DFT results

Calculations on Pt3CoSiGe3 (Pm) with DFT-r2SCAN yield a DOS near E_F (about ±0.2 eV) of 0.304 states/eV per atom.
Calculations on HfTaO4 (Cmmm) with TPSS yield a DOS near E_F (about ±0.2 eV) of 0.425 states/eV per atom.
With DFT (LDA), we obtain for AgGaTeSe (Pm) a DOS near E_F (about ±0.2 eV) of 0.392 states/eV per atom.
With DFT (LDA), we obtain for W3Mo (P2/m) (+1.5% uniaxial strain along [100], other dimensions held) a DOS near E_F (about ±0.2 eV) of 0.498 states/eV per atom and a stress along the uniaxial loading direction (positive for tension) of 7.301 GPa.
Calculations on Mn2CoNiP2 (R3m) (at 6 GPa) with DFT-PBE yield a DOS near E_F (about ±0.2 eV) of 0.347 states/eV per atom, a spin polarization near E_F of 100 % and a largest atomic spin magnetic moment of 3.374 μB.
Calculations on V3Sb2Se3 (P-62m) (-1.2% uniaxial strain along [0001]) with DFT (LDA) yield a DOS near E_F (about ±0.2 eV) of 0.784 states/eV per atom, a spin polarization near E_F of 51.70 % and a largest atomic spin magnetic moment of 1.467 μB.
Calculations on HfTi3Si4 (Pm) (-2.4% uniaxial strain along [001]) with DFT-PBE yield a DOS near E_F (about ±0.2 eV) of 0.282 states/eV per atom.
Calculations on CoNbSi2 (Pmmm) (on the lattice of CoVSi2) with optB86b-vdW yield a DOS near E_F (about ±0.2 eV) of 0.513 states/eV per atom, a mean Fermi speed of 2.925 10⁵ m/s and a largest atomic spin magnetic moment of 0.000 μB.
With LDA (VWN), we obtain for ZrVC2 (R-3m) a DOS near E_F (about ±0.2 eV) of 0.458 states/eV per atom and a mean Fermi speed of 3.908 10⁵ m/s.
Calculations on GaAlNAs (P3m1) with DFT-PBE yield a DOS near E_F (about ±0.2 eV) of 0.136 states/eV per atom and a mean Fermi speed of 3.875 10⁵ m/s.
Calculations on HfSnSe4 (P2/m) with PBE+D3(BJ) yield a DOS near E_F (about ±0.2 eV) of 0.222 states/eV per atom, an unscreened plasma energy averaged over polarisation directions of 1.759 eV and a ρ × λ (directional average) of 60.11 10⁻¹⁶ Ω m².
With DFT-PBE, we obtain for TiNbN2 (P4/mmm) (remark: doubtful: the k-mesh, or the interpolation on it, may be too coarse) a DOS near E_F (about ±0.2 eV) of 0.487 states/eV per atom and a mean Fermi speed of 7.363 10⁵ m/s.
Calculations on CuZnS2 (Pmc2_1) (-0.75% uniaxial strain along [100]) with DFT-PBE yield a DOS near E_F (about ±0.2 eV) of 0.659 states/eV per atom, a total energy per atom referenced to zero strain of 0.193 meV per atom and a stress along the uniaxial loading direction (positive for tension) of -0.473 GPa.
Calculations on Tl (P63/mmc) with RPBE yield a DOS near E_F (about ±0.2 eV) of 0.488 states/eV per atom, an unscreened plasma energy averaged over polarisation directions of 6.640 eV, a ħω_p,ab of 6.114 eV, a Drude plasma energy ħω_p along the c axis of 7.583 eV, a ρ × λ (directional average) of 12.51 10⁻¹⁶ Ω m² and a ρλ figure of merit for basal-plane transport of 14.76 10⁻¹⁶ Ω m².
Calculations on Cd2SeTe (P4/mmm) with DFT-r2SCAN yield a DOS near E_F (about ±0.2 eV) of 0.284 states/eV per atom and a mean Fermi speed of 4.075 10⁵ m/s.
With WC, we obtain for NiAs-type CrSb (P63/mmc) (+1% uniaxial strain along [11-20]) a DOS near E_F (about ±0.2 eV) of 0.574 states/eV per atom, a mean Fermi speed of 4.562 10⁵ m/s, a spin polarization near E_F of 31.26 % and a largest atomic spin magnetic moment of 2.833 μB. In experiments on unstrained CrSb (P63/mmc), the ordered moment is 2.7 μB (for Cr, 298 K, neutron diffraction).
Calculations on Ru2CoCu (Pmmm) (+3% biaxial strain in the (001) plane) with DFT-PBE (remark: doubtful) yield a DOS near E_F (about ±0.2 eV) of 1.368 states/eV per atom and a mean Fermi speed of 2.920 10⁵ m/s.
Calculations on Ti3Pb (P6_3/mmc) (+3.6% biaxial strain in the (0001) plane) with DFT-PBEsol yield a DOS near E_F (about ±0.2 eV) of 1.296 states/eV per atom, a total energy per atom referenced to zero strain of 25.80 meV per atom and an average in-plane stress (σ_xx + σ_yy)/2 (tensile > 0) of 6.011 GPa.
Calculations on ThRh2Si2 (I4/mmm) (+1.2% biaxial strain in the (100) plane) with DFT-PBEsol yield a DOS near E_F (about ±0.2 eV) of 0.515 states/eV per atom, a total energy per atom referenced to zero strain of 4.276 meV per atom and an average in-plane stress (σ_xx + σ_yy)/2 (tensile > 0) of 3.371 GPa.
With DFT-r2SCAN, we obtain for ZrTi3Si2Ge2 (Pm) a DOS near E_F (about ±0.2 eV) of 0.399 states/eV per atom.
With AM05, we obtain for Al4NAs2Sb (Pmm2) a DOS near E_F (about ±0.2 eV) of 0.070 states/eV per atom.
With optB88-vdW, we obtain for a freestanding sheet of CoBr2 (remark: not the ground state) a DOS near E_F (about ±0.2 eV) of 1.188 states/eV per atom, a spin polarization near E_F of -29.20 % and a largest atomic spin magnetic moment of 2.224 μB.
Calculations on CoPd (P4/mmm) (-1% biaxial strain in the (001) plane) with DFT-PBEsol yield a DOS near E_F (about ±0.2 eV) of 1.151 states/eV per atom, a mean Fermi speed of 3.534 10⁵ m/s, a spin polarization near E_F of -72.68 %, a largest atomic spin magnetic moment of 1.865 μB, a total energy per atom referenced to zero strain of 2.398 meV per atom and an average in-plane stress (σ_xx + σ_yy)/2 (tensile > 0) of -3.162 GPa. When unstrained CoPd (phase not stated) is measured, the ordered moment is 2 μB (for Co, neutron diffraction).
With DFT-r2SCAN, we obtain for Ag3BO3 (R32) (+1.2% uniaxial strain along [0001]) (remark: doubtful: the average over energy may be far from the value at the Fermi level itself, and can even change the other way) a DOS near E_F (about ±0.2 eV) of 0.211 states/eV per atom.
With DFT-r2SCAN, we obtain for AgCu2In (F-43m) a DOS near E_F (about ±0.2 eV) of 0.257 states/eV per atom and a mean Fermi speed of 13.38 10⁵ m/s.
With DFT-PBE, we obtain for CoNiSi2 (Pmn21) (+2% biaxial strain in the (001) plane) a DOS near E_F (about ±0.2 eV) of 0.332 states/eV per atom.
Calculations on HfTiNbN3 (Imm2) (+1.5% shear strain between [010] and [100]) with DFT-PBE yield a DOS near E_F (about ±0.2 eV) of 0.360 states/eV per atom.
Calculations on Ni4AgCuSb2 (Pm) with DFT-r2SCAN yield a DOS near E_F (about ±0.2 eV) of 0.566 states/eV per atom.
Calculations on SrCaRu2O6 (I-42m) (+1.5% uniaxial strain along [110]) with DFT-PBEsol yield a DOS near E_F (about ±0.2 eV) of 0.761 states/eV per atom, a spin polarization near E_F of -24.88 %, a largest atomic spin magnetic moment of 0.252 μB, a total energy per atom referenced to zero strain of 1.121 meV per atom and a stress along the uniaxial loading direction (positive for tension) of 0.281 GPa.
Calculations on Pb2HfNbO6 (P4/mmm) with DFT (LDA) yield a DOS near E_F (about ±0.2 eV) of 0.444 states/eV per atom.
With PBE+rVV10L, we obtain for 2H-BaCoO3 (P6_3/mmc) a DOS near E_F (about ±0.2 eV) of 0.477 states/eV per atom, a spin polarization near E_F of -95.36 % and a largest atomic spin magnetic moment of 0.772 μB. When it is measured, the ordered moment is 0.53 μB (for Co, by neutron diffraction, on a powder).
With DFT-r2SCAN, we obtain for Cd3SiS (P3m1) a DOS near E_F (about ±0.2 eV) of 0.394 states/eV per atom.